## LiMn₂In in #216
DFT (r2SCAN) results
modulus of elasticity in shear: 42 GPa
modulus of elasticity: 102 GPa

## BiW₂O₇ in #13
r2SCAN+U results
modulus of elasticity in shear: 66 GPa
modulus of elasticity: 162 GPa

## PdPb₂Se in #166
r2SCAN+rVV10 results
modulus of elasticity in shear: 21 GPa
modulus of elasticity: 58 GPa

## Co₁₃Ir₂Pd₂B₂ in #10
DFT (r2SCAN) results
modulus of elasticity in shear: 75 GPa
modulus of elasticity: 202 GPa

## AgMg₂(PO₄)₂ in #14
DFT (r2SCAN) results
modulus of elasticity in shear: 47 GPa
modulus of elasticity: 120 GPa

## Bi4As2Te3 in P-3m1
r2SCAN+D4 results
modulus of elasticity in shear: 21 GPa
modulus of elasticity: 53 GPa

## NbV₃S₈ in #8
DFT (r2SCAN) results
modulus of elasticity in shear: 23 GPa
modulus of elasticity: 54 GPa

## CaCO₃ in #19
DFT (r2SCAN) results
modulus of elasticity in shear: 54 GPa
modulus of elasticity: 139 GPa
lab value: CaCO3 (R-3c): shear modulus = 32 GPa (295 K, Voigt-Reuss-Hill average of measured elastic constants); CaCO3 (calcite, R-3c): Young's modulus = 84.3 GPa

## MoBe12 in I4/mmm
DFT (r2SCAN) results
modulus of elasticity in shear: 164 GPa
modulus of elasticity: 357 GPa
lab value: MoBe12 (phase not stated): Young's modulus = 103 GPa (ceramic, 1144 K)

## Co₃Ir in #194
DFT (r2SCAN) results
modulus of elasticity in shear: 87 GPa
modulus of elasticity: 233 GPa

## CuTiNbO₅ in #4
DFT (r2SCAN) results
modulus of elasticity in shear: 35.2 GPa
modulus of elasticity: 91 GPa

## YB₆ in #221
DFT (r2SCAN) results
modulus of elasticity in shear: 86 GPa
modulus of elasticity: 223 GPa
lab value: Young's modulus = 383 GPa